At the DFT-PBEsol level, Cs3NaS2 in P-4m2 shows a calculated band gap of 1.65 eV.
At the hybrid DFT (HSE06) level, scandium orthoniobate in P$\bar{4}$m2 shows a calculated band gap of 3.36 eV. When ScNbO4 (monoclinic wolframite-type, P2/c) is measured, the band gap is 4.8 eV (powder, UV-vis diffuse reflectance).
According to DFT (LDA), ZrPt$_2$Se$_6$ in C2/m has a calculated band gap of 0.38 eV.
At the DFT-PBEsol level, ordered Sn$_{0.5}$Ge$_{3.5}$C in I$\bar{4}$m2 (-0.75% axial strain in the [100] direction) shows a calculated band gap of 0.00 eV.
At the hybrid DFT (HSE06) level, CaNiBr$_6$ in R$\bar{3}$ shows a calculated band gap of 1.24 eV.
At the HSE06+D3 level, C$_2$N$_2$Se in Cmce shows a calculated band gap of 4.97 eV.
At the DFT (r2SCAN) level, YbFCl in P4/nmm (at 6 GPa) (remark: doubtful: two programs disagree under PBEsol; 4f levels left out) shows a calculated band gap of 6.32 eV.
At the evGW@r2SCAN level, KrF$_3$ in P2$_1$/c shows a calculated band gap of 8.06 eV.
At the hybrid DFT (HSE06) level, Sn$_2$Ta$_2$O$_7$ in C2/m (biaxial ε$_∥$ = +1%, (001) plane) shows a calculated band gap of 2.68 eV.
At the HSE12 level, CaZrN$_2$O$_8$ in P$\bar{3}$ shows a calculated band gap of 5.37 eV.
According to LAK, ordered In$_{0.2}$Al$_{0.8}$As$_{0.8}$Sb$_{0.2}$ in I$\bar{4}$m2 has a calculated band gap of 1.69 eV.
According to PBEsol+D3(BJ), Li2MgF4 in Cmmm has a calculated band gap of 7.73 eV.
According to hybrid DFT (HSE06), Al$_4$BN$_4$As in R3m has a calculated band gap of 0.00 eV.
According to hybrid DFT (HSE06), MoP2 in Cmc21 (+0.75% uniaxial strain along [100]) has a calculated band gap of 0.00 eV. As measured, unstrained MoP2 (orthorhombic Cmc21) has a band gap of 0 eV (metallic, no gap).
At the hybrid DFT (HSE06) level, Cu2Zn2F7 in C2/m (on the lattice of Ag2Zn2F7) shows a calculated band gap of 0.19 eV.
According to hybrid DFT (HSE06), TaWCo3 in Cc has a calculated band gap of 0.00 eV.
At the DFT (r2SCAN) level, Nb$_7$Pt in I4/mmm shows a calculated band gap of 0.00 eV.
According to evGW@r2SCAN, lithium orthoantimonate in I4/mmm has a calculated band gap of 4.86 eV.
At the DFT (r2SCAN) level, ordered Ba$_{0.5}$Sr$_{0.5}$O$_2$ in C2/m (under an applied pressure of 4 GPa) shows a calculated band gap of 3.15 eV.
According to hybrid DFT (HSE06), Si5S6 in C2/m (-1.6% uniaxial strain along [100]) has a calculated band gap of 0.00 eV.
At the r2SCAN+SOC level, HfTiZr2O2 in P1 shows a calculated band gap of 0.00 eV.
According to hybrid DFT (HSE06), PtGe$_4$S$_3$Te$_2$ in I4mm has a calculated band gap of 0.00 eV.
At the DFT-PBEsol level, Zr$_4$Ti$_2$WBi in Amm2 shows a calculated band gap of 0.00 eV.
At the hybrid DFT (HSE06) level, MgPbP$_2$ in I$\bar{4}$2d (+2.4% axial strain in the [001] direction) shows a calculated band gap of 1.08 eV.